Simulation summary

Compound & Symmetry & System & experimental value & Method & Remark & Result \\
\hline
Si5CGe4(100) surface & Imm2, #44 & 3.7 Å thick & - & PBE & - & conduction band minimum below the vacuum level 4.26 eV \\
Ti4NbN5 & C2/m, #12 & Vac_N (q = 0) (next to 1 Nb and 5 Ti), supercell of 30 atoms & - & PBE & - & N(E) within ~0.4 eV of EF 0.449 states/eV per atom \\
antiperovskite Ca3NBi & Pm-3m, #221 & - & a = 4.888 Å (diffraction) & PBE & - & lattice parameter a 4.916 Å; density ρ 4.796 g/cc; mean nearest-neighbour (NN) spacing 2.662 Å; mean nearest-neighbour (NN) distance of bismuth for a coordination number of 12 3.476 Å \\
CdZn3Sn2O8 & Imm2, #44 & Cd_Sn (q = 0), supercell of 28 atoms & - & PBEsol & doubtful: the moment doesn't fit the electron count, so bands are partly filled on this k-mesh & total magnetic moment per cell 1.69 Bohr magnetons; largest atomic spin magnetic moment 0.284 Bohr magnetons \\
cubic ZrC & - & - & volume 12.98 Å³/atom (298 K, diffraction) & PBE & - & volume 13.1 A^3/atom \\
ordered Mg0.6Cd0.4O(010) surface & Immm, #71 & 8.9 Å thick & - & HSE06@PBE & - & ionization potential (IP) 6.25 eV \\
Zr2Ga(101) surface & I4/mcm, #140 & 8.4 Å thick & - & PBEsol & - & surface energy per unit area 1.87 J m⁻² \\
3R-WS2 & R3m & sheet, 4 layers & WS2 (R3m): ionisation energy 5.74 eV (film, 1 layer) & PBE+D3(BJ) & doubtful & ionization potential (IP) 4.91 eV \\
ScFeRh & Imma, #74 & - & - & PBE & - & N(E) within ~0.4 eV of EF 0.858 states/eV per atom; degree of spin polarisation around EF -12.03 %; largest atomic spin magnetic moment 2.215 Bohr magnetons \\
rhombohedral CdSnO3 & - & - & band gap 3.07 eV (ilmenite) & AM05 & - & calculated energy band gap 1.06 eV \\
HfZrTiN3 & Imm2, #44 & - & - & PBEsol & - & volume 10.9 A^3/atom \\
SrSO3(010) surface & P21/m, #11 & 10.5 Å thick & - & PBEsol & - & mean nearest-neighbour (NN) spacing 1.733 Å; distance between the top and bottom atomic planes of the slab 10.08 Å; minimum distance between any two atoms 1.514 Å \\
Sn3Se5S & R3, #146 & 2D sheet, 2-layer slab & - & HSE06@PBE & doubtful & ionization potential (IP) 6.57 eV \\
HfZrCN(010) surface & P21/m, #11 & 4.9 Å thick & - & PBEsol & - & electron work function 3.44 eV \\
rock-salt HfN & - & - & - & LDA & - & N(E) within ~0.2 eV of EF 0.298 states/eV per atom; mean Fermi velocity ⟨vF⟩ 11.11 10⁵ m/s \\
CdTe & P3m1, #156 & Vac_Cd (q = 0), supercell of 36 atoms & - & revPBE+D3(BJ) & doubtful & total magnetic moment per cell 0.000 Bohr magnetons \\